Calculated properties

DFT-HSE06 run on NbWSiC3 (space group P3m1) finished: stiffness matrix element C33 = 448.9 GPa, stiffness matrix element C44 = 54.81 GPa, Poisson's ratio νH in the Hill approximation = 0.323, isotropic aggregate VP = 6.853 km/s, transverse elastic wave velocity in the polycrystal = 3.505 km/s, Debye temperature (elastic) = 507.0 K
HISS run on Sn2Rh (space group Fm-3m, #225), -1% equibiaxial strain in (001) (remark: without LO-TO splitting) finished: highest phonon wavenumber at q = 0 (without LO–TO splitting) = 177 cm^-1
rSCAN run on ZrWNb2 (space group Fm-3m), on the lattice of ZrWMo2 finished: N(E) within ~0.2 eV of EF = 1.204 states/eV per atom, average Fermi velocity = 5.351 10⁵ m/s
MACE-MPA-0 (machine-learned potential) run on FeCr2 (space group Cmcm, #63) finished: enthalpy of formation = 0.13 eV/atom
r2SCAN+D3(BJ) run on TaLaBa2O6 (space group C2/m, #12), -2% equibiaxial strain in (001) finished: lowest zone-centre optic mode frequency (negative when imaginary) = 86.70 cm^-1, mean clamped-ion dielectric constant = 4.346, directionally averaged long-wavelength refractive index = 2.085
SG4 run on Sn2C (space group I-4m2, #119) finished: theoretical energy gap = 0.00 eV
WC run on ordered Rb0.5Li0.5I (space group Cmcm, #63) finished: theoretical energy gap = 3.72 eV
MACE-MPA-0 (machine-learned potential) run on L12 MnPt3 (space group Pm-3m) finished: volume per atom = 15.2 Å3/atom; vs expt.: volume = 14.83 Å³/atom (diffraction)
DFT-r2SCAN run on FeMgF6 (space group R-3, #148), under biaxial strain of +2.4% in the (0001) plane, other dimensions fixed (remark: doubtful: two programs disagree under PBEsol) finished: net spin moment = 0.50 μ_B/atom
HSE06+BSE run on LiCa2AgBr6 (space group R3) finished: ground-state direct-exciton binding energy = 0.854 eV, optical gap (lowest bright exciton) = 3.764 eV, refractive index n at 589 nm with electron-hole interaction = 2.009
AM05 run on ordered In0.5Al0.5Au (space group P4/mmm, #123) finished: enthalpy of formation = -0.12 eV/atom
AM05 run on AuMgAs (space group P63mc, #186) (remark: doubtful: it includes the strain energy of another functional's geometry) finished: enthalpy of formation = -0.32 eV/atom
optB86b-vdW run on NbPdCu4 (space group F-43m) finished: N(E) within ~0.2 eV of EF = 0.644 states/eV per atom
rMS-RPBEl run on CoAsO4 (space group C2/m, #12), at 4 gigapascals finished: theoretical energy gap = 1.91 eV
r2SCAN+D3(BJ) run on AlZn2LiO4 (space group I-42m, #121) finished: enthalpy of formation = -2.30 eV/atom
LDA+U run on K2TiTeO6 (space group Fm-3m) finished: volume per atom = 11.6 Å3/atom